Computed values

compound, space group, case, functional, remark, result, observed
YbMn2SbBi, P3m1, +0.8% uniaxial strain along [0001], PBEsol, 4f moments left out, magnetization M 0.00 μB/atom, -
ReNbS2Se2, P-6m2, biaxially strained by +3% in the (0001) plane, r2SCAN+D3(BJ), -, average DOS within approximately ±0.2 eV of the Fermi level 0.675 states/eV per atom; elastic strain energy 26.17 meV/atom; direction-averaged in-plane stress σ_ip (positive for tension) 6.827 GPa, -
Mn2SeTe, P-4m2, on the lattice of Zn2SeTe, PBE, -, mean NN distance 2.542 angstrom; average Mn-site bond length (4 nearest neighbors) 2.585 angstrom, -
Au-In-Sn-Bi compound Au7In3Sn2Bi3, P3m1, -, r2SCAN, -, average DOS within approximately ±0.4 eV of the Fermi level 0.404 states/eV per atom, -
parkerite-type Bi2Pd3Se2, -, -, MACE-MPA-0 (machine-learned potential), -, mean atomic volume 22.6 Å3/atom, -
Pb2TiSnO6 (lead titanium tin oxide), P4mm, "+1% uniaxial deformation along [001], cell otherwise fixed", PBEsol, -, mean NN distance 2.078 angstrom; smallest first-neighbour distance of oxygen 1.809 angstrom; longest O bond length in the first coordination shell 2.147 angstrom, -
TiMoSi2, Pmn21, +4.5% shear strain between [001] and [100], PBEsol, -, mean NN distance 2.480 angstrom; smallest first-neighbour distance of titanium 2.536 angstrom; longest Ti bond length in the first coordination shell 2.662 angstrom, -
hexagonal GeO2, -, -, WC, -, electron band mass 0.40 mₑ, -
MgFeTi4O8, F-43m, -, MACE-MPA-0 (machine-learned potential), -, mean atomic volume 11.4 Å3/atom, -
Co-Ni-Cu-Al compound CoNiCuAl3, Amm2, -, AM05, -, average DOS within approximately ±0.2 eV of the Fermi level 0.443 states/eV per atom, -
rock-salt InP, Fm-3m, -, PBEsol, -, mean atomic volume 20.3 Å3/atom, InP (F-43m): volume = 25.27 Å³/atom (diffraction)
Co-Ag-Cu compound Co2AgCu3, Pm, in the Pt2AgCu3 lattice, r2SCAN, -, calculated bandgap energy 0.00 eV, -
B1 AgCl, -, initial symmetry P21/m, GFN1-xTB (tight binding), -, mean atomic volume 21.7 Å3/atom, volume = 21.33 Å³/atom (diffraction)
HfZr2TiO8 (hafnium zirconium titanium oxide), Pm, +2.4% uniaxial strain parallel to [100], PBEsol, -, electron band mass 1.13 mₑ, -
Pb2CO2, I-4m2, -, MACE-MPA-0+D3(BJ) (machine-learned potential), -, mean atomic volume 16.8 Å3/atom, -
ordered Al0.25Ga0.75N, P-43m, in the Sc3AlN4 lattice, HSE06, -, calculated minimum vertical band gap 2.160 eV, "Al0.25Ga0.75N (alloy, P63mc): band gap = 3.95 eV (film, 106 nm, 300 K, spectroscopic ellipsometry)"